Within v2-sregTM, AlAu$_2$(001) (I4$_1$/amd) (22.8 Å thick) (remark: doubtful) is found to have an electron work function of 4.6 eV.

Within DFT-HSE06, the (100) surface of Sc2Co2Zn (Immm) (11.8 Å film) is found to have an electron work function of 3.7 eV.

Within MACE-MPA-0 (machine-learned potential), Zr$_2$SrBaAs$_4$O$_{16}$ (C2/m) is found to have a Debye temperature from elastic constants of 352.0 K.

Within TASK, a 2D sheet of PtS$_2$ (P6$_3$mc) (2-layer slab) is found to have a theoretical electronic band gap of 1.6 eV. When PtS2 (P-3m1) is measured, the optical gap is 1.6 eV (nanostructure, 1 layer).

Ga$_2$Zn$_3$Ag$_3$(010) (C2/m) (5.1 Å thick) was studied in PET-OMAD-S (machine-learned potential), where its γ$_{surf}$ equals 1.0 J m-2.

IrRu$_5$W$_2$ (I4/mmm) was studied in SOGGA, where its N(E) within ~0.4 eV of E$_F$ equals 0.777 states/eV per atom.

Re substituting for Ge in A15 Mo3Ge (Pm-3n) (1 in 8) was studied in r2SCAN+SOC (remark: doubtful: it includes the strain energy of another functional's geometry), where its substitution energy E$_{sub}$ equals 1.3 eV.

Co$_4$RhTi$_5$ (P4/mmm) was studied in DFT-HSE06, where its total magnetic moment per atom equals 0.4 μ_B/atom.

The (11-20) surface of NaLiBe2P2 (P-3m1) (3.6 Å film) was studied in DFT-PBEsol, where its theoretical electronic band gap equals 1.9 eV.

Cu$_3$GaOs$_4$La$_2$C$_2$ (I4mm) was studied in DFT-PBEsol, where its N(E) within ~0.4 eV of E$_F$ equals 0.598 states/eV per atom, its Hill-averaged shear modulus G$_H$ equals 90.02 GPa, its polycrystalline Young's modulus (Hill) equals 233.7 GPa, its frequency of the highest optical mode at Γ in the computed cell equals 812.3 cm⁻¹, its VRH Poisson's ratio equals 0.298 and its v$_L$ (polycrystal) equals 5.105 km/s.

Fe substituting for Pt (next to 8 Pt and 4 Y) in YMnPt6 (P4/mmm) (1 in 24) was studied in DFT-HSE06 (remark: doubtful: it includes the strain energy of another functional's geometry), where its substitution energy E$_{sub}$ equals 0.6 eV.

Within DFT-PBEsol, RhTa (Pmma) is found to have an average volume per atom of 15 Å3/atom.

A neutral Ni-on-Co antisite (Ni$_{Co}$) in Ni$_3$Co$_3$Fe (P6$_3$/m) (28-site supercell, all Δμ = 0 relative to the elemental phases) was studied in DFT-HSE06 (remark: doubtful: it includes the strain energy of another functional's geometry), where its ΔE$_f$ equals -0.3 eV.

Te substituting for Sb in Sr2SbBr (R-3m) (1 in 7) was studied in DFT (LDA) (remark: doubtful: it includes the strain energy of another functional's geometry), where its substitution energy E$_{sub}$ equals -1.1 eV.

Ni4Au2Sn7 (C2/m) was studied in DFT-PBEsol, where its N(E) within ~0.4 eV of E$_F$ equals 0.380 states/eV per atom.

Within vdW-DF, FeBa$_3$Sb$_2$O$_6$ (P$\bar{3}$m1) (remark: not the ground state; doubtful: it includes the strain energy of another functional's geometry) is found to have an enthalpy of formation of -1.9 eV atom⁻¹.